tetragonal TiSnBa2O6 (P4/mmm), started as Pmmm; rigid-ion Morse (force field); volume: 13 Å³/atom
orthorhombic VZrHf2 (Imm2); PBE; longest distance from Hf to its first shell of neighbours: 3.491 Å
rhombohedral K4Cl3Br (R-3m), +1% biaxial strain in the (0001) plane; r2SCAN; hole mass (harmonic mean over directions): 2.397 m_e; energy relative to the unstrained cell: 0.506 meV/atom; mean in-plane stress, positive in tension: 0.248 GPa
tetragonal W2LaLiO8 (I-4), -1% biaxial strain in the (001) plane; PBEsol; strain normal to the (001) plane: 0.737 %
orthorhombic AlIn4P5 (Imm2), -1.6% biaxial strain in the (100) plane; PBE; volume: 25 Å³/atom
monoclinic Pb2SiGe3 (Cm); PET-OMat-S (machine-learned potential); shear modulus (Hill average): 24.80 GPa; Young's modulus (Hill average): 62.66 GPa
trigonal NbTiBa2S6 (P-3m1); revPBE; density of states at the Fermi level: 0.108 states/eV per atom
MoO3, sheet; HSE06@PBE; ionization energy: 9.6 eV
orthorhombic CoHfSi2 (Pmmm), on the lattice of HfTiSi2; r2SCAN; density of states within about 0.2 eV of the Fermi level: 0.599 states/eV per atom; mean Fermi velocity: 4.285 10⁵ m/s; spin polarisation near the Fermi level: -42.19 %; largest spin moment on one atom: 1.580 μB
rhombohedral MoTeSe (R3m), +3% biaxial strain in the (0001) plane; PBE+D3(BJ); volume: 23 Å³/atom
rhombohedral AgOsS3 (R3c); PBE; volume: 18 Å³/atom
Li2BiNbO6 (R3), -2% biaxial strain in the (10-10) plane; MACE-MPA-0+D3(BJ) (machine-learned potential); volume: 11 Å³/atom
trigonal HgCdSSe (P3m1); PET-OMat-S (machine-learned potential); bulk modulus: 46 GPa
orthorhombic ScB7N8 (Imm2); MACE-MPA-0 (machine-learned potential) (remark: doubtful: it includes the strain energy of another functional's geometry); formation energy: -0.8 eV/atom
tetragonal Ni2MnSb (P4_2/mmc); PBEsol (remark: not the ground state); density of states within about 0.4 eV of the Fermi level: 0.600 states/eV per atom; spin polarisation near the Fermi level: -10.19 %; largest spin moment on one atom: 3.563 μB
monoclinic H3TeCCl3 (P2_1/c), -2% uniaxial strain along [010]; r2SCAN+D3(BJ); energy relative to the unstrained cell: 0.324 meV/atom; uniaxial stress, positive in tension: -0.171 GPa
tetragonal NiPt2Fe (P4/mmm); r2SCAN; density of states within about 0.2 eV of the Fermi level: 0.947 states/eV per atom; mean Fermi velocity: 3.789 10⁵ m/s; spin polarisation near the Fermi level: -65.76 %; largest spin moment on one atom: 3.262 μB
pyrophanite (TiMnO3); HSE06; calculated smallest direct gap: 3.420 eV; largest spin moment on one atom: 4.533 μB; vs experiment: ordered moment 4.6 μB (for Mn, neutron diffraction)
MnFe2Pd3Ni6 (Pmm2), +0.8% biaxial strain in the (001) plane; PET-OMat-S (machine-learned potential); energy relative to the unstrained cell: 1.050 meV/atom; mean in-plane stress, positive in tension: 1.667 GPa
rock-salt ZrN (Fm-3m); MS2; volume: 12 Å³/atom; vs experiment: volume 11.99 Å³/atom (diffraction)
monoclinic Sn2SiC (Cm); r2SCAN; density of states within about 0.2 eV of the Fermi level: 0.146 states/eV per atom
reidite (ZrSiO4) (I41/a); GW (G0W0 from PBE); calculated smallest direct gap: 6.292 eV
trigonal AlIn2AsSb2 (P3m1), +3% biaxial strain in the (0001) plane; PET-OMat-S (machine-learned potential); energy relative to the unstrained cell: 15.89 meV/atom; mean in-plane stress, positive in tension: 2.545 GPa
Cr2Mn2C (P4/mmm); PBE; volume: 11 Å³/atom